Calculated properties

crystal; symmetry; case; method; remark; result; measured
ZrSn₃C₄; P-43m; [001] axis strained by +1.5%, remaining dimensions unchanged; PBEsol; -; mean electron mass 0.39 m_e; -
ordered Cd₀.₅Hg₀.₅Te; P-4m2; -2% [100] uniaxial strain; Stillinger-Weber (force field); -; lowest optical phonon at the zone centre (negative if imaginary) 63.17 cm⁻¹; -
Ge; P43212; -; PBE; -; energy relative to the P63/mmc structure 133.3 meV/atom; -
AgBiS₂ (silver bismuth sulphide); R-3m; +2.4% [11-20] uniaxial strain; r2SCAN; -; calculated smallest direct gap 1.416 eV; -
tetragonal potassium metaniobate; -; -; PBE; -; volume 13.4 Å³/atom; volume 12.98 Å³/atom (diffraction)
BaMnSb2; I4/mmm; at 4 GPa; PET-OMat-S (machine-learned potential); -; volume 27.5 Å³/atom; BaMnSb2 (I4/mmm) at ambient pressure: volume 31.22 Å³/atom (diffraction)
CuAu-ordered Ga₀.₅Al₀.₅As; P-4m2; -; PBEsol; doubtful: it includes the strain energy of another functional's geometry; energy relative to the Cm structure -6.98 meV/atom; -
TaMoSe₂Te₂; P-6m2; (0001) in-plane biaxial strain of +3.6%, no out-of-plane cell relaxation; vdW-DF-cx; -; density of states within about 0.2 eV of the Fermi level 0.597 states/eV per atom; -